Calculated properties

DFT (LDA) predicts that cubic CsPbF3 (Pm-3m) has a mean atomic volume of 21.0 A^3/atom. In the lab, it shows a volume of 22.12 Å³/atom (diffraction).
MACE-MPA-0 (machine-learned potential) gives AlGa5N6 (R3, #146) (uniaxial strain ∥ [0001]: +1.6%) a mean atomic volume of 11.7 A^3/atom.
DFT-PBE gives AuBe5-type Ni5Zr (F-43m, #216) (+2.4% (111) biaxial strain) a mean atomic volume of 12.9 A^3/atom.
AM05 gives t-hafnia a mean atomic volume of 10.9 A^3/atom. When HfO2 (P21/c) is measured, the volume is 11.53 Å³/atom (diffraction).
PET-OMAD-S (machine-learned potential) gives Hf2O8TiZr (I-42m, #121) (uniaxial strain ∥ [110]: +2%) a mean atomic volume of 10.8 A^3/atom.
DFT-PBEsol gives SnWO5 (I4mm) (at 1.5 GPa) a mean atomic volume of 18.4 A^3/atom.
BLYP gives Al2Ga3Sb5 (R3m, #160) (under 6 GPa) a mean atomic volume of 28.7 A^3/atom.
r²SCAN+D3(BJ) predicts that gray selenium has a mean atomic volume of 27.0 A^3/atom. In experiments on it, the volume is 26.10 Å³/atom (diffraction).
DFT-PBE predicts that CsI2Na (P-3m1, #164) has a mean atomic volume of 46.2 A^3/atom.
DFT (LDA) gives gamma-P3N5 (Imm2) a mean atomic volume of 9.1 A^3/atom. In the lab, P3N5 (Imm2) shows a volume of 9.25 Å³/atom (diffraction).
DFT-PBE gives Na2Mn2AsBi (P4mm) a mean atomic volume of 23.4 A^3/atom.
DFT-PBEsol predicts that cobalt(II) oxide (Cmc21, #36) has a mean atomic volume of 10.4 A^3/atom. In the lab, CoO (Fm-3m) shows a volume of 9.71 Å³/atom (diffraction).
DFT (r2SCAN) predicts that C8Mo3Si5 (P3m1, #156) (-0.75% (0001) biaxial strain) has a mean atomic volume of 11.2 A^3/atom.
PET-MAD-S 1.6 (machine-learned potential) predicts that 8H-zinc sulphide (-1% (10-10) biaxial strain) has a mean atomic volume of 19.4 A^3/atom. Experiment gives unstrained ZnS (8-layer polytype, P63mc) a volume of 19.71 Å³/atom (diffraction).
DFT-PBE predicts that MnP-type WP (Pnma) (-0.5% uniaxial strain along [100]) has a mean atomic volume of 14.7 A^3/atom. As measured, unstrained WP (Pnma) has a volume of 14.39 Å³/atom (diffraction).
RPBE gives CoFe2Pt (Pmmm, #47) (remark: doubtful: it relaxed to a cell whose proportions differ from the given one's by over 8%) a mean atomic volume of 13.3 A^3/atom.